First-principles data

formula; symmetry; case; functional; remark; result; measured
Ti2CN; R-3m, rhombohedral; -; DFT (LDA); -; "mean density of states in a window of roughly ±0.2 eV centred on E_F 0.340 states/eV per atom; ⟨v_F⟩ 5.868 10⁵ m/s"; -
Sn2Ag5Zr; Pmm2, orthorhombic; +2% biaxial strain in the (100) plane, other dimensions held; DFT-r2SCAN; -; "average nearest-neighbor distance 2.951 Å; min. Sn–1NN distance 2.952 Å; longest Sn–X distance (X = first-shell neighbor) 3.466 Å"; -
PbSiF6; R-3; -0.5% biaxial strain in the (10-10) plane; HSE06@PBE; -; calculated electronic band gap 7.24 eV; -
CrSbO3; R3c, rhombohedral; -; DFT-r2SCAN; -; maximum site-projected spin moment 2.870 Bohr magnetons; -
Ba2LaAg5Se6; C2/m; on the lattice of Ba2LaAg5S6; HSE06@PBE; -; calculated electronic band gap 1.80 eV; -
B1 rubidium fluoride; -; -; DFT-r2SCAN; without LO-TO splitting; highest optical phonon frequency at Γ 157 cm-1; highest zone-centre phonon = 156 cm⁻¹ (far-infrared reflection)
ZnMn2O4 (zinc manganite); Imma, orthorhombic; -1% biaxial strain in the (001) plane; PET-OMat-S (machine-learned potential); -; cell volume per atom 11.3 Å^3/atom; unstrained ZnMn2O4 (I41/amd): volume = 10.80 Å³/atom (diffraction)
PdNiGe2; P21/m, monoclinic; -; SevenNet-0 (machine-learned potential); -; E_form -0.39 eV per atom; -
AuBiZr2O6; P4/mmm; at 1.5 GPa; DFT (LDA); -; cell volume per atom 13.2 Å^3/atom; -
V5CN4; R-3m, rhombohedral; -; DFT-r2SCAN; -; calculated electronic band gap 0.00 eV; -
FeCo2Ni; P4/mmm; +1% biaxial strain in the (100) plane; DFT (LDA); -; magnetization M 1.59 μB/atom; -
Zr2Ba3Te7; I4/mmm, tetragonal; -; DFT-PBEsol; -; E_form -1.22 eV per atom; -
HfTi2CN2; P3m1, trigonal; +2% biaxial strain in the (0001) plane; DFT-PBE; -; "lattice constant a 3.178 Å; lattice parameter c 7.478 Å; theoretical density 7.979 g/cm3; average nearest-neighbor distance 2.195 Å; min. C–1NN distance 2.202 Å; longest C–X distance (X = first-shell neighbor) 2.253 Å"; -
HgSO4 (mercuric sulfate); F-43m, cubic; at 2 GPa; PBE+SOC; -; electron band mass 0.49 m_e; -
PtZrS2Se2; C2/m, monoclinic; +1% biaxial strain in the (100) plane; PBE+D3(BJ); -; "longest Se–X distance (X = first-shell neighbor) 2.694 Å; relative change in the (100) interplanar spacing -1.218 %"; -
SrPbO3 (strontium plumbate); I4/mcm, tetragonal; -; SevenNet-0 (machine-learned potential); without LO-TO splitting; highest optical phonon frequency at Γ 591 cm-1; -
Li6NBr3; I4/m; -4.5% uniaxial strain along [100], other dimensions held; DFT-PBE; -; "energy difference ΔE with respect to the unstrained lattice 5.177 meV per atom; σ (uniaxial, tension positive) -1.960 GPa"; -
Fe3Ge2; P-6m2, hexagonal; -; PET-OMat-S (machine-learned potential); -; "C44 52.51 GPa; Poisson's ratio (Hill) 0.297; aggregate compressional wave velocity V_P 5.329 km/s; isotropic aggregate V_S 2.864 km/s; Θ_D (elastic) 398.0 K"; -
LaKO2; P63/mmc; -; SevenNet-0 (machine-learned potential); -; "VRH shear modulus G 26.80 GPa; VRH Young's modulus 72.91 GPa; C11 139.6 GPa; C12 65.82 GPa; C13 46.95 GPa; C33 186.1 GPa"; -
SnCuO2; Imma, orthorhombic; on the lattice of CdSnO2; PBE+D3(BJ); -; "average nearest-neighbor distance 2.078 Å; ⟨d⟩ from the Cu site to its 4 NNs 2.010 Å"; -
Fe2OSe; I-4m2; -; PET-OMat-S (machine-learned potential); not the ground state; minimum optical phonon frequency ω_min at the Γ point (imaginary modes negative) -123.5 cm-1; -
Cd4S3Se; Amm2, orthorhombic; -1.5% uniaxial strain along [010]; Stillinger-Weber (force field); -; cell volume per atom 25.3 Å^3/atom; -
ZnMgO2; P-4m2, tetragonal; +0.75% biaxial strain in the (001) plane; DFT-PBE; without LO-TO splitting; highest optical phonon frequency at Γ 515 cm-1; -
Ru (ruthenium); Fm-3m, cubic; -; RPBE; -; incompressibility 291 GPa; Ru (hcp, P63/mmc): bulk modulus = 320.8 GPa